Computed values

[r2SCAN] Pb3Cd2Se5 [R-3m, #166], +1% uniaxial deformation along [11-20]: direction-averaged hole mass mh (harmonic mean) = 0.289 m_e, strain energy per atom = 0.440 meV atom⁻¹, σ_uniaxial (tensile > 0) = 0.583 GPa
[HSE06+D3(BJ)] C6H10INO2 [P-1, #2], at a pressure of 2 GPa (remark: doubtful): direction-averaged hole mass mh (harmonic mean) = 2.701 m_e
[PBEsol] CaV2O6 [C2/m, #12], -1% uniaxial deformation along [010] (remark: doubtful): direction-averaged hole mass mh (harmonic mean) = 7.424 m_e
[LAK] BaAl2TiO6 [P4/mmm, #123], constrained to the BaAl2HfO6 lattice: direction-averaged hole mass mh (harmonic mean) = 2.022 m_e
[r2SCAN+D3(BJ)] C16H4F6P2Se2 [P-1, #2]: direction-averaged hole mass mh (harmonic mean) = 2.341 m_e, Voigt–Reuss–Hill shear modulus = 6.50 GPa, aggregate Young's modulus Y (VRH) = 16.68 GPa, VRH Poisson's ratio = 0.283
[SOGGA] C46H26Br6N8O12 [P-1, #2] (remark: doubtful): direction-averaged hole mass mh (harmonic mean) = 7.941 m_e
[PBEsol] SiO2 [P212121, #19], +1% biaxial strain parallel to (010): direction-averaged hole mass mh (harmonic mean) = 1.726 m_e, strain energy per atom = -0.022 meV atom⁻¹, average in-plane stress (σxx + σyy)/2 (tensile > 0) = 0.393 GPa
[r2SCAN] Rb4Ta3NbO12 [Im-3m, #229] (remark: doubtful): direction-averaged hole mass mh (harmonic mean) = 1.443 m_e
[mBJ] AgAlTe2 [I-42d]: direction-averaged hole mass mh (harmonic mean) = 0.458 m_e
[r2SCAN] Al4NPAs2 [P-4m2, #115]: direction-averaged hole mass mh (harmonic mean) = 0.329 m_e, median optical excitation energy = 5.363 eV
[rev-vdW-DF2] beta-V2O5, (001) in-plane biaxial strain of +2%, no out-of-plane cell relaxation: direction-averaged hole mass mh (harmonic mean) = 2.403 m_e, strain energy per atom = 6.938 meV atom⁻¹, average in-plane stress (σxx + σyy)/2 (tensile > 0) = 5.012 GPa
[WC] CrInF6 [R-3, #148] (remark: doubtful): direction-averaged hole mass mh (harmonic mean) = 6.738 m_e
[TASK] YNi2TaO6 [R3] (remark: doubtful): direction-averaged hole mass mh (harmonic mean) = 7.532 m_e
[rVV10] C2H8ClNOGe [P-1, #2] (remark: doubtful): direction-averaged hole mass mh (harmonic mean) = 4.239 m_e
[rVV10] C10H14O4Pt [P-1, #2], at a pressure of 1.5 GPa (remark: doubtful): direction-averaged hole mass mh (harmonic mean) = 1.847 m_e
[vdW-DF] GaS [R-3m, #166]: direction-averaged hole mass mh (harmonic mean) = 0.505 m_e
[PBEsol] MgGeO3 [P4mm, #99] (remark: doubtful): direction-averaged hole mass mh (harmonic mean) = 1.177 m_e
[PBEsol+D3] Cs3KRb2Te6 [Imm2, #44]: direction-averaged hole mass mh (harmonic mean) = 1.166 m_e
[r2SCAN] GeSi7 [Cm], +1.6% biaxial strain in the (010) plane: direction-averaged hole mass mh (harmonic mean) = 0.207 m_e, strain energy per atom = 6.831 meV atom⁻¹, average in-plane stress (σxx + σyy)/2 (tensile > 0) = 3.323 GPa
[PBEsol] GaSc2N3 [Amm2, #38], constrained to the GaAl2N3 lattice: direction-averaged hole mass mh (harmonic mean) = 0.414 m_e
[LAK] C10H8N6 [P21, #4] (remark: doubtful): direction-averaged hole mass mh (harmonic mean) = 8.459 m_e
[HSE06] MgCl2, ultrathin sheet, under an in-plane biaxial strain of +1% (remark: doubtful): direction-averaged hole mass mh (harmonic mean) = 1.017 m_e
[r2SCAN+rVV10] ZrS3 [P21/m, #11], -2.25% uniaxial deformation along [001]: direction-averaged hole mass mh (harmonic mean) = 0.961 m_e; vs lab value: unstrained ZrS3 (P21/m): hole mass = 0.49 m_e (along a, nano-ARPES)
[r2SCAN] ZnGa2SnO6 [R3, #146], +3% uniaxial deformation along [11-20], cell otherwise fixed (remark: doubtful): direction-averaged hole mass mh (harmonic mean) = 2.013 m_e
[r2SCAN] LiNbRhTl [F-43m]: direction-averaged hole mass mh (harmonic mean) = 0.327 m_e, Voigt–Reuss–Hill shear modulus = 55.54 GPa, aggregate Young's modulus Y (VRH) = 147.9 GPa, C11 = 194.3 GPa, C12 = 122.9 GPa
[PBEsol] NaTaO3 [Pm-3m], on the lattice of NaUO3 (remark: doubtful): direction-averaged hole mass mh (harmonic mean) = 1.753 m_e
[r2SCAN+D4] SbCl5 [P21/c], at 1 GPa: direction-averaged hole mass mh (harmonic mean) = 2.115 m_e
[TASK] SrSbAsO6 [P-31m, #162] (remark: doubtful): direction-averaged hole mass mh (harmonic mean) = 4.881 m_e
[r2SCAN+D3(BJ)] InS [P63/mmc, #194], at a pressure of 8 GPa: direction-averaged hole mass mh (harmonic mean) = 0.364 m_e
[HSE06] Sr2Te3 [P-1] (remark: doubtful): direction-averaged hole mass mh (harmonic mean) = 0.723 m_e
[r2SCAN] Ba3SrGe2O8 [Amm2], +1.5% shear strain between [100] and [010] (remark: doubtful): direction-averaged hole mass mh (harmonic mean) = 1.899 m_e
[HSE06] RbLiMoO4 [P31c, #159] (remark: doubtful): direction-averaged hole mass mh (harmonic mean) = 3.781 m_e